First-principles data

[DFT-r2SCAN] CeScCdH7 in C2/m: mean atomic volume = 10 A^3/atom
[DFT-r2SCAN] LaMoN3 in R3c: mean atomic volume = 13 A^3/atom
[DFT-r2SCAN] Ba3YInSb4 in P63/mmc: mean atomic volume = 38 A^3/atom
[DFT-r2SCAN] In3WN5 in Pnma: mean atomic volume = 14 A^3/atom
[r2SCAN+rVV10] InBi in F-43m: mean atomic volume = 38 A^3/atom [measured: InBi (P4/nmm): volume 29.88 Å³/atom (diffraction)]
[r2SCAN+rVV10] MnSi2Bi in P2/m: mean atomic volume = 17 A^3/atom
[r2SCAN+rVV10] ZnSnSiO5 in P-1: mean atomic volume = 12 A^3/atom
[DFT-r2SCAN] ZnGa2O2 in P21/c: mean atomic volume = 14 A^3/atom
[r2SCAN+rVV10] ordered Bi2Te0.5S2.5 in Pnma: mean atomic volume = 27 A^3/atom
[r2SCAN+U] Fr2BiCu3F11 in Pm: mean atomic volume = 17 A^3/atom
[DFT-r2SCAN] AgCuHgSiS4 in I-4: mean atomic volume = 21 A^3/atom
[r2SCAN+U] CrTc2O2F7 in C2/c: mean atomic volume = 13 A^3/atom
[r2SCAN+rVV10] La2Te3 (lanthanum(III) telluride) in P-4m2, spin polarization neglected: mean atomic volume = 36 A^3/atom
[DFT-r2SCAN] MnNb8O7 in P4/mmm: mean atomic volume = 13 A^3/atom
[r2SCAN+rVV10] AgBi3 in P-3m1: mean atomic volume = 31 A^3/atom
[DFT-r2SCAN] KNa2Sc2TiSe6 in P-3m1: mean atomic volume = 23 A^3/atom
[r2SCAN+rVV10] TeO2 in P212121: mean atomic volume = 15 A^3/atom [measured: volume 15.23 Å³/atom (diffraction)]
[r2SCAN+rVV10] Mg2MoSe3 in P-1: mean atomic volume = 21 A^3/atom
[DFT-r2SCAN] DyYbHf in P312: mean atomic volume = 30 A^3/atom
[r2SCAN+rVV10] CuTiO2(TeO3) in P21/c: mean atomic volume = 12 A^3/atom
[r2SCAN+rVV10] AlTaWO7 in C2/m: mean atomic volume = 11 A^3/atom
[r2SCAN+rVV10] SnGeO in Cmcm: mean atomic volume = 19 A^3/atom
[r2SCAN+rVV10] Fr2Te in Fm-3m: mean atomic volume = 61 A^3/atom
[DFT-r2SCAN] β-germanium nitride in P63/m: mean atomic volume = 12 A^3/atom